Calculated properties

RPBE run on LuSbAs in #5 finished: N(E) within ~0.4 eV of E_F = 0.267 states/eV per atom
GGA-PBEsol run on indium(II) telluride in #140, +2% (001) biaxial strain finished: strain component in the direction normal to (001) = -1.037 %
optB88-vdW run on Zr2S3Se in #156 finished: theoretical band gap = 0.44 eV
GGA-PBE run on WC-type niobium mononitride, -3.6% (10-10) biaxial strain finished: unit-cell edge length c = 2.777 angstrom, ρ = 8.553 g cm⁻³, ⟨d_NN⟩ = 2.181 angstrom, min. Nb–1NN distance = 2.181 angstrom, d_max from Nb to its first coordination shell = 2.216 angstrom, strain component in the direction normal to (10-10) = 2.195 %; vs experiment: unstrained NbN (WC type, P-6m2): a = 2.95, c = 2.772 Å (N-deficient, NbN0.80-NbN0.90); unstrained NbN (phase not stated): density = 8.47 g/cm³
r²SCAN run on BaZnAsF in #129 finished: theoretical lowest direct bandgap = 0.590 eV
r²SCAN run on Pb3ZrTi2O9 in #25 (remark: doubtful) finished: electron band mass = 1.22 mₑ
GGA-PBE run on HgZnS2 in P63mc finished: mean atomic volume = 23.4 Å^3/atom
vdW-DF-C09 run on TiO2-II in Pbcn, +0.5% uniaxial strain along [001] finished: lowest zone-centre optic mode frequency (negative when imaginary) = 151.9 cm-1
PET-OMat-S (machine-learned potential) run on L12 trinickel silicide, +2% (001) biaxial strain (remark: without LO-TO splitting) finished: top zone-centre optical mode = 314 cm-1
PET-OMat-S (machine-learned potential) run on Zn5STe4 in I4/mmm finished: mean atomic volume = 24.1 Å^3/atom
LDA run on Ga2TeSe in #156 finished: ΔE_f = -0.40 eV/atom
PBE+D3(BJ) run on W2SeTe3 in #164, at 1 GPa finished: theoretical band gap = 0.50 eV
GGA-PBE run on Ba3Zr2Te7 in #139 finished: ΔE_f = -1.24 eV/atom
r²SCAN+rVV10 run on Cd2AsBr in #156 (remark: doubtful: the cell is unstable against strain in DFT) finished: shear modulus (VRH average) = 5.30 GPa, Hill-averaged Young's modulus = 15.09 GPa, single-crystal elastic constant C11 = 56.09 GPa, single-crystal elastic constant C12 = 51.07 GPa, single-crystal elastic constant C13 = 15.44 GPa, single-crystal elastic constant C33 = 39.05 GPa
GGA-PBEsol run on InBSb2 in #160, at 3 GPa finished: N(E) within ~0.2 eV of E_F = 0.274 states/eV per atom, Fermi-surface average of v_F = 5.513 10⁵ m/s
GGA-PBEsol run on HfSnS2Se2, two-dimensional structure, uniaxial strain of +3% in the sheet plane, transverse to the shortest primitive vector finished: E_vac − E_F = 5.82 eV
GGA-PBE run on Cu2CdSnO4 in #12, +1.5% (001) biaxial strain finished: mean atomic volume = 14.7 Å^3/atom
PBE+U run on Mg3MnFeO5 in Cm finished: a = 9.632 angstrom, cell parameter along the b axis = 4.354 angstrom, unit-cell edge length c = 6.777 angstrom, cell angle beta (conventional cell) = 134.3 °
rVV10 run on SnGeO4 in #164, (0001) biaxial strain, ε_∥ = +2%, ε_⊥ = 0 finished: E_strain = 10.70 meV atom⁻¹, average in-plane normal stress (+ tensile, − compressive) = 6.842 GPa
GGA-PBEsol run on tetragonal barium dioxide, +2% axial strain along [100] at fixed cross-section finished: ⟨d_NN⟩ = 1.865 angstrom, min. O–1NN distance = 1.479 angstrom, d_max from O to its first coordination shell = 1.479 angstrom
r²SCAN run on In3GaTe3Se in #71, +1.6% uniaxial strain parallel to [100] finished: mean atomic volume = 28.2 Å^3/atom
vdW-DF-cx run on tantalum(V) oxide in #59, lattice fixed to that of V2O5 finished: theoretical lowest direct bandgap = 2.504 eV; vs experiment: unstrained Ta2O5 (Amm2): band gap = 4.0 eV (powder, diffuse reflectance)
LDA run on Sc2InN3 in #164 finished: hole effective mass (harmonic mean over directions) = 0.392 mₑ
GGA-PBEsol run on InGa5N6 in #8, +0.5% (001) biaxial strain finished: d_max from N to its first coordination shell = 2.133 angstrom, strain component in the direction normal to (001) = -0.416 %